First-principles data

Crystal; Space group; Case; Method; Remark; Result; experiment
Mn3Sn; P63/mmc; (0001) surface, 8.5 Å film; DFT-PBEsol; -; "near-Fermi-level density of states (DOS, window half-width ≈ 0.2 eV) 1.127 states/eV per atom; spin polarization around the Fermi energy -5.09 %; largest atomic spin magnetic moment 2.700 μB"; -
GaIn₂Te₂Se; P3m1; -; PET-OMAD-S (machine-learned potential); -; "GH 18.51 GPa; isotropic Young's modulus in the Voigt–Reuss–Hill (VRH) scheme 49.10 GPa; stiffness matrix element C11 73.39 GPa; stiffness matrix element C12 35.74 GPa; stiffness matrix element C13 35.74 GPa; stiffness matrix element C33 64.18 GPa"; -
ordered Ga₀.₅Al₀.₅P; P3m1; (11-20) facet, 7.6 Å thick layer; DFT-r2SCAN; -; conduction band minimum below the vacuum level 3.73 eV; -
ordered InSe₀.₅S₀.₅; P3m1; nanosheet, 4 layers thick; HSE06@PBE; -; calculated direct gap Eg,dir 1.330 eV; -
WSiC₂; P3m1; Nb_W (site 1 of 2), site fraction 1/8; DFT-PBEsol; -; near-Fermi-level density of states (DOS, window half-width ≈ 0.4 eV) 0.328 states/eV per atom; -
Al₄CuPt₃; R3; Va_Cu⁰, relative to the pure elements, supercell of 32 atoms; r²SCAN+SOC; doubtful: it includes the strain energy of another functional's geometry; defect formation enthalpy ΔHf 0.14 eV; -
Fe2AsCl; P4mm; sheet, 2 layers; rev-vdW-DF2; -; cleaving energy 0.37 J m-2; -
AlGa₂As₃; P3m1; (11-20) facet, 10.2 Å thick layer; PET-OMat-S (machine-learned potential); -; γ_surf 0.61 J m-2; -
PtSeTe; P3m1; (11-20) surface, 3.9 Å film; DFT-PBE; doubtful: it includes the strain energy of another functional's geometry; γ_surf 0.62 J m-2; -
Pd6GeSi2; P3; neutral Ge-on-Si antisite (site 2 of 2), 27-atom cell; DFT-PBE; -; "mean outward displacement of first-shell atoms from the defect site 0.041 Å; maximum host-atom displacement 0.061 Å"; -
TiNbCN; P4/mmm; Pb substituting for Nb, 1 in 8; PET-OMAD-S (machine-learned potential); -; substitutional energy 7.63 eV; -
In4P2AsSb; Cm; -; DFT-PBEsol; -; bulk modulus B 56 GPa; -
SnMgN₂; P-6m2; -; SevenNet-0 (machine-learned potential); -; ΔEf -0.26 eV/atom; -
InCu3O2; R-3m; (0001) surface, 13.0 Å film; WC; -; ionization energy 4.29 eV; -
SnSSe; C2; Al_Sn (next to 2 S and 4 Se), site fraction 1/8; DFT-PBE; -; "calculated widest gap in the density of states around EF 0.480 eV; calculated energy separation between the highest filled and lowest empty states 0.000 eV"; SnSSe (alloy, P-3m1): band gap = 1.59 eV (nanostructure, diffuse reflectance)
MoSeTe; Pmma; nanosheet, 2 layers thick; GLLB-SC; -; calculated band-gap energy 1.37 eV; -
AlB2-type NbB₂; -; (10-11) facet, 16.6 Å thick layer; DFT (LDA); -; workfunction 4.70 eV; NbB2 (P6/mmm): work function = 3.65 eV (probably effective work function, thermionic emission)
BiInIr; F-43m; (110) facet, 11.4 Å thick layer; DFT (LDA); -; "average nearest-neighbor distance 2.727 Å; height difference between the highest and lowest nuclei in the film 9.417 Å; closest atom–atom distance 2.636 Å"; -
TaLuO₄; P2/c; Zr_Ta, site fraction 1/4; MACE-MPA-0+D3(BJ) (machine-learned potential); doubtful: this method may have relaxed the cell to another structure than the given one; substitutional energy 0.69 eV; -
WSSe; -; Va_W⁰ in a sheet, relative to the pure elements, supercell of 36 atoms; DFT-r2SCAN; -; defect formation enthalpy ΔHf 5.97 eV; -
Pb₃MgI₈; P2/m; nanosheet, 2 layers thick; PBEsol+D3; -; electron effective mass m* 0.26 mₑ; -
Pt₂CoTi₃GeSi₂; Amm2; -; DFT-PBEsol; -; ΔEf -0.90 eV/atom; -
ZrTiN2; C2/m; (010) surface, 9.3 Å film; DFT-PBEsol; -; "average nearest-neighbor distance 2.076 Å; height difference between the highest and lowest nuclei in the film 7.667 Å; closest atom–atom distance 1.974 Å"; -
MoO₂Cl₂; Pmc2₁; -; DFT (LDA); doubtful: it includes the strain energy of another functional's geometry; ΔEf -1.74 eV/atom; MoO2Cl2 (phase not stated): formation enthalpy = -171.4 kcal/mol (298 K)
SnGa₃; Cm; Zn_Ga (site 1 of 3), site fraction 1/24; MACE-MPA-0 (machine-learned potential); -; substitutional energy 0.04 eV; -
TaNbO5; Pm; N substituting for O (site 3 of 5), 20% N; DFT-PBEsol; -; "a 3.887 Å; length of lattice vector b 3.871 Å; lattice constant c 6.850 Å; doped-site bond distance d_avg, averaged over the 3 nearest neighbours 2.072 Å; lattice volume change on a per-atom basis 2.563 %"; -
Hg₃CdMg₂Te₆; C2; -; DFT-PBEsol; -; ΔEf -0.40 eV/atom; -
SnCu₃; -; film, in (0001) orientation,, about 8 Å thick, with rhodium in place of the outermost tin; DFT-PBEsol; doubtful; near-Fermi-level density of states (DOS, window half-width ≈ 0.2 eV) 0.338 states/eV per atom; -
Co₃Ge₂SeS; R3m; -; WC; -; calculated band-gap energy 0.00 eV; -
FeB; Cmcm; (001) facet, 5.9 Å thick layer; DFT-PBEsol; -; γ_surf 3.45 J m-2; -
Zn₂MgO₃; P3m1; (11-20) facet, 8.2 Å thick layer; HSEsol; -; calculated direct gap Eg,dir 3.247 eV; Zn2MgO3 (alloy, P63mc): band gap = 3.99 eV (film, optical transmission)
ordered InP₀.₅Sb₀.₅; P3m1; (11-20) facet, 4.4 Å thick layer; r²SCAN+rVV10; -; ionization energy 5.44 eV; -